Formula, Symmetry, System, observed, Method, Remark, Result
Zn5AuCa6(100) slab, "Cmmm, #65", slab thickness = 7.7 Å, -, PBEsol, -, surface energy γ 0.79 J/m^2
Sc3P2Bi, "P6_3/mmc, #194", -, -, PBEsol, -, N(E) within ~0.4 eV of EF 0.404 states/eV per atom
TaHf4Se10, "P-1, #2", "La-on-Hf substitution (site 1 of 2), 1 out of 8", -, HSE06+D3(BJ), -, N(E) within ~0.4 eV of EF 0.175 states/eV per atom
strontium orthostannate, "Cmce, #64", "Rh-on-Sn substitution, 1 out of 4", "undoped Sr2SnO4 (Cmce): optical gap 4.6 eV (roughly, at an unstated temperature, by optical absorption)", HSE06, -, computed largest gap near EF 1.784 eV; computed energy of the lowest unoccupied state relative to the highest occupied state 1.784 eV; total spin moment ms of the cell 1 μ_B; maximum local spin moment 0.628 μ_B
Mg3Zn3S5Se, Cm, "(010) surface, 11.8 Å film", -, HSE12, -, E_vac − E_VBM 6.96 eV
Ga12TiY3, "P4/mmm, #123", "neutral Ga monovacancy (site 2 of 5), relative to the pure elements, supercell of 32 atoms", -, r2SCAN+D3(BJ), doubtful, E_form 0.46 eV
InGaS2, P21/m, "(010) surface, 11.0 Å film", -, HSE06, -, computed minimum direct band gap 2.238 eV
ordered Cs0.5Rb0.5MgSb, "P4mm, #99", "neutral Cs monovacancy, supercell size: 24 atoms", -, HSE06, -, computed largest gap near EF 1.558 eV; computed energy of the lowest unoccupied state relative to the highest occupied state 0.000 eV
Ga2Zn2Ca2Sr, "R-3m, #166", -, -, r2SCAN, -, computed electronic band gap 0.00 eV
Al4CdAs4Se(11-20) slab, "R3m, #160", slab thickness = 8.1 Å, -, LDA, doubtful: it includes the strain energy of another functional's geometry, surface energy γ 0.76 J/m^2
Ta2W2Se7Te, Pm, -, -, rVV10, -, N(E) within ~0.4 eV of EF 0.510 states/eV per atom; G_Hill 27.16 GPa; Hill-averaged Young's modulus 68.34 GPa; Poisson's ratio νH in the Hill approximation 0.258
fergusonite lanthanum niobate, -, "In-on-Nb substitution, 1 out of 4", -, mBJ, -, total spin moment ms of the cell 2 μ_B; maximum local spin moment 0.768 μ_B